ZrTe$_2$, 2D slab
functional: GGA-PBE
vacuum work function: 4.74 eV

WO3 (P4/nmm)
functional: HSE06@PBE
theoretical band gap E$_g$: 2.21 eV
expt.: WO3 (phase not stated): band gap = 2.7 eV (indirect, approximate)

trigonal Gd$_2$LaYO$_6$ (P3m1), superlattice, 1/1 stacking
functional: PBE0
largest atomic spin magnetic moment: 6.845 Bohr magnetons

InGaSe2, sheet
functional: DFT-LDA
remark: doubtful
valence band maximum below the vacuum level: 6.28 eV

WSe$_2$, 2D slab, bilayer, parallel stacking, Se over W
functional: rev-vdW-DF2
electron affinity χ: 3.88 eV

Ga2Al2SiCO2 (P3m1), 1 + 1 superlattice
functional: GGA-PBEsol
near-Fermi-level density of states (DOS, window half-width ≈ 0.4 eV): 0.260 states/eV per atom

GaSe, 2D slab, bilayer, one layer rotated by 180°, Se directly above Ga
functional: PBE+D3(BJ)
valence band maximum below the vacuum level: 5.49 eV

tetragonal Li$_2$SrTaNbO$_7$ (P4/mmm), superlattice, 2/2 stacking
functional: SevenNet-l3i5 (machine-learned potential)
heat of formation: -2.71 eV atom⁻¹

MoTe$_2$, 2D slab, 2L, parallel orientation, Te eclipsing Te
functional: rev-vdW-DF2
interlayer binding energy of the bilayer: 0.208 J/m²

monoclinic Hf$_3$ZrSiCN$_2$ (Pm), superlattice, 1/1 stacking
functional: GGA-PBE
remark: doubtful: it includes the strain energy of another functional's geometry
heat of formation: -1.00 eV atom⁻¹

SnGe3Te2Se2 (Cm), 4 + 4 superlattice
functional: GGA-PBEsol
heat of formation: -0.20 eV atom⁻¹

orthorhombic Ca$_2$SrMgSi$_2$ (Pmc2$_1$), superlattice, 1/1 stacking
functional: optB88-vdW
remark: doubtful: the gap is so narrow that the bands may be inverted
electron band mass: 0.67 mₑ

Janus SnSSe (P3m1)
functional: DFT-LDA
remark: doubtful: it includes the strain energy of another functional's geometry
heat of formation: -0.40 eV atom⁻¹

trigonal CdGeN$_2$ (P3m1)
functional: MS2
remark: doubtful: it includes the strain energy of another functional's geometry
heat of formation: 0.34 eV atom⁻¹

tetragonal Fe$_4$CoCuNi$_2$ (P4/mmm), superlattice, 1/1 stacking
functional: EAM (force field)
polycrystalline shear modulus in the Voigt-Reuss-Hill approximation: 46.38 GPa
VRH Young's modulus: 124.9 GPa
elastic tensor component C$_{11}$: 242.0 GPa
elastic tensor component C$_{12}$: 42.16 GPa
elastic tensor component C$_{13}$: 124.6 GPa
elastic tensor component C$_{33}$: 158.2 GPa

orthorhombic ZrTaW (Imma)
functional: GGA-PBEsol
near-Fermi-level density of states (DOS, window half-width ≈ 0.4 eV): 0.726 states/eV per atom
maximum phonon frequency at Γ (simulation cell): 336.8 cm-1

TaS$_2$, 2D slab, bilayer, 180° twist, S above a hollow site
functional: GGA-PBE
near-Fermi-level density of states (DOS, window half-width ≈ 0.2 eV): 0.738 states/eV per atom

orthorhombic Ta$_2$Nb$_2$C$_2$TeS (Pmm2), superlattice, 3/3 stacking
functional: GGA-PBEsol
remark: doubtful: the average over energy may be far from the value at the Fermi level itself, and can even change the other way
near-Fermi-level density of states (DOS, window half-width ≈ 0.4 eV): 0.283 states/eV per atom

tetragonal In$_4$P$_2$SbAs (P-4m2), superlattice, 1/1 stacking
functional: PET-OMat-S (machine-learned potential)
bulk elastic modulus: 48 GPa

orthorhombic Ge$_2$SeS (Pmc2$_1$)
functional: rev-vdW-DF2
cell length a: 3.789 angstrom
unit-cell edge length b: 4.353 angstrom
unit cell dimension c: 10.82 angstrom
density: 4.768 g/cm^3
average nearest-neighbour interatomic distance: 2.486 angstrom
mean interatomic distance between germanium and its 3 nearest neighbouring atoms: 2.533 angstrom

rhombohedral ZnAlPS (R3m)
functional: GGA-PBEsol
electron band mass: 0.20 mₑ

GaS, sheet, two layers, turned 180°, S over Ga
functional: HSE06@PBE
theoretical E$_g$^dir: 3.134 eV

hexagonal Li$_2$TaNbN$_2$Cl$_2$ (P-6m2), superlattice, 1/1 stacking
functional: PW91
remark: doubtful
near-Fermi-level density of states (DOS, window half-width ≈ 0.4 eV): 0.421 states/eV per atom

orthorhombic Cd$_2$Sn$_2$SSe$_2$Te (Pmm2), superlattice, 4/4 stacking
functional: GGA-PBEsol
heat of formation: -0.40 eV atom⁻¹

trigonal InGaSb$_2$ (P3m1), superlattice, 2/2 stacking
functional: PBEsol+D3(BJ)
theoretical band gap E$_g$: 0.00 eV
expt.: Ga0.5In0.5Sb (alloy, F-43m): band gap = 0.34 eV

MoS$_2$, 2D slab, bilayer, parallel stacking, S above a hollow site
functional: PBE+D3(BJ)
remark: doubtful
valence band maximum below the vacuum level: 5.35 eV

tetragonal Ca$_4$AsPO (I4mm), superlattice, 1/1 stacking
functional: GGA-PBEsol
heat of formation: -1.75 eV atom⁻¹

hexagonal Gd$_2$O$_3$
functional: r2SCAN meta-GGA
net spin moment: 2.80 μB per atom

monoclinic Hf$_2$TiSnC$_2$O$_2$ (Pm), superlattice, 2/2 stacking
functional: LAK
remark: doubtful: it includes the strain energy of another functional's geometry
heat of formation: -1.42 eV atom⁻¹

orthorhombic Ni$_2$BC (Pmma), superlattice, 1/1 stacking
functional: GGA-PBEsol
density: 7.447 g/cm^3
average nearest-neighbour interatomic distance: 1.832 angstrom
cell length a: 2.603 angstrom
unit-cell edge length b: 3.302 angstrom
unit cell dimension c: 7.273 angstrom
mean interatomic distance between boron and its 2 nearest neighbouring atoms: 1.730 angstrom

3C-GaP
functional: GFN1-xTB (tight binding)
mean atomic volume: 22.5 A^3/atom
expt.: volume = 20.24 Å³/atom (diffraction)

hexagonal Al$_2$B$_2$N$_2$AsP (P-6m2), superlattice, 1/1 stacking
functional: PET-OMat-S+D3(BJ) (machine-learned potential)
polycrystalline shear modulus in the Voigt-Reuss-Hill approximation: 44.67 GPa
VRH Young's modulus: 114.4 GPa
elastic tensor component C$_{11}$: 416.6 GPa
elastic tensor component C$_{12}$: 164.8 GPa
elastic tensor component C$_{13}$: -0.73 GPa
elastic tensor component C$_{33}$: 46.14 GPa